Calculations on Ge3Te4 (space group R-3m) with rVV10 (remark: without LO-TO splitting) yield a highest zone-center phonon frequency of 180 cm-1.

Calculations on Cs2NaZnF6 (space group Fm-3m) (16 GPa) with HSEsol (remark: doubtful: the average over energy may be far from the value at the Fermi level itself, and can even change the other way) yield a density of states within about 0.2 eV of the Fermi level of 0.882 states/eV per atom.

With rVV10, we obtain for TlGaSSe (space group R3m) a volume of 27 Å³/atom.

Calculations on Al2ZrN2 (space group C2/m) with BEEF-vdW yield a density of states within about 0.4 eV of the Fermi level of 0.273 states/eV per atom.

With r²SCAN, we obtain for AcZn2VN4 (space group I-42m) (uniaxial [001] strain of -1%) a lowest optical phonon at the zone centre (negative if imaginary) of 139.1 cm⁻¹, a mean electronic relative permittivity of 8.139 and a long-wavelength refractive index (mean over directions) of 2.853.

With MACE-MPA-0 (machine-learned potential), we obtain for Ta2WAl9 (space group Fmmm) a formation energy of -0.3 eV/atom.

With GGA-PBEsol, we obtain for NaAuSe (space group F-43m) a formation energy of -0.4 eV/atom.

With PET-OMat-S (machine-learned potential), we obtain for SiO2 (space group Ibam) (under biaxial strain of -2.4% in the (010) plane) an energy relative to the unstrained cell of 4.012 meV/atom and a mean in-plane stress, positive in tension of -2.049 GPa.

Calculations on Cd4MgS5 (space group R3m) with GGA-PBEsol (remark: doubtful) yield a static dielectric constant of 9.

With GGA-PBEsol, we obtain for V5Pt (space group Cmmm) a volume of 13 Å³/atom.

With GGA-PBEsol, we obtain for B11 TiCu (shear strain of +1.5% between the [100] and [001] directions) a lowest optical phonon at the zone centre (negative if imaginary) of 181.0 cm⁻¹.

With Stillinger-Weber (force field), we obtain for CdHgZn2S4 (space group R3m) (uniaxial [11-20] strain of -1.5%) an energy relative to the unstrained cell of 1.569 meV/atom and a uniaxial stress, positive in tension of -1.444 GPa.

Calculations on N2O (space group Pnma) (at 4 GPa) with HSE06+D3 yield a volume of 12 Å³/atom.

Calculations on WRh3 (space group P63/mmc) with GGA-PBEsol yield a formation energy of -0.3 eV/atom.

With GGA-PBEsol, we obtain for MgAgAs-type ScAuSn (uniaxial [001] strain of -2%) an energy relative to the unstrained cell of 2.934 meV/atom and a uniaxial stress, positive in tension of -2.077 GPa.

Calculations on MgHg2ZnTe4 (space group P-4m2) with GGA-PBEsol yield a volume of 33 Å³/atom.

Calculations on IrPtGe4 (space group P4/mmm) with LDA (VWN) yield a density of states within about 0.2 eV of the Fermi level of 0.254 states/eV per atom.

With GGA-PBEsol, we obtain for CsSrSb (space group P4/nmm) a formation energy of -0.8 eV/atom.

Experiment gives unstrained GeO2 (rutile, P42/mnm) a band gap of 4.68 eV (10 K, optical absorption). Calculations on α-PbO2-type GeO2 (space group Pbcn) (+1.5% biaxial strain in the (001) plane, other dimensions held) with HSEsol yield a calculated band gap of 3.5 eV.

Calculations on Mg2Hg5S7 (space group R3m) with SCAN0 yield a calculated band gap of 1.7 eV.

With HSEsol, we obtain for La2CoNiO6 (space group R-3) a largest spin moment on one atom of 1.628 μB.

Calculations on In4Al2AsBi5 (space group P3m1) with DFT-LDA (remark: doubtful: it includes the strain energy of another functional's geometry) yield a formation energy of 0.0 eV/atom.

With GGA-PBEsol, we obtain for Y2Pt3PdZn2 (space group P3m1) a lowest optical phonon at the zone centre (negative if imaginary) of 60.10 cm⁻¹, a resistivity from phonons at 300 K (in the basal plane) of 13.49 μΩ cm, a resistivity from phonons at 300 K (along c) of 20.76 μΩ cm, an electron-phonon coupling constant λ of 0.240 and an electrons' mean free path at 300 K of 10.66 nm.

Calculations on LaPt2Sn (space group R-3m) with GGA-PBEsol yield a resistivity times mean free path, ρλ (in the basal plane) of 10.27 10⁻¹⁶ Ω m², a resistivity times mean free path, ρλ (along c) of 20.62 10⁻¹⁶ Ω m², a Poisson's ratio (Hill average) of 0.358, a longitudinal speed of sound in a polycrystal of 3.454 km/s, a transverse speed of sound in a polycrystal of 1.625 km/s and an elastic Debye temperature of 194.3 K.

Calculations on PtNi3O6 (space group R3) (under biaxial strain of +3% in the (0001) plane) with GGA-PBEsol yield a largest spin moment on one atom of 1.266 μB, an energy relative to the unstrained cell of 16.68 meV/atom and a mean in-plane stress, positive in tension of 9.284 GPa.

Calculations on Na2InAlSe4 (space group I-4) with HSE yield a formation energy of -1.1 eV/atom.

Calculations on Dy4Pt4BiSb3 (space group P-43m) with GGA-PBEsol yield a formation energy of -1.1 eV/atom.

With GGA-PBEsol, we obtain for Ir5Pt (space group Cmmm) (under biaxial strain of +2% in the (001) plane) a density of states within about 0.2 eV of the Fermi level of 1.036 states/eV per atom, an energy relative to the unstrained cell of 20.88 meV/atom and a mean in-plane stress, positive in tension of 11.23 GPa.

With AM05, we obtain for TaCo2 (space group Cmmm) (remark: doubtful: it includes the strain energy of another functional's geometry) a formation energy of -0.3 eV/atom.

Calculations on PdSb2 (space group Pnnm) (uniaxial [010] strain of -1.2%) with GGA-PBEsol yield a lowest optical phonon at the zone centre (negative if imaginary) of 69.33 cm⁻¹.

Calculations on AgRbK2OI2 (space group I4mm) with N12 yield a formation energy of -1.0 eV/atom.

Calculations on Cs2MgSiTe4 (space group I-42m) with TPSS yield a formation energy of -0.8 eV/atom.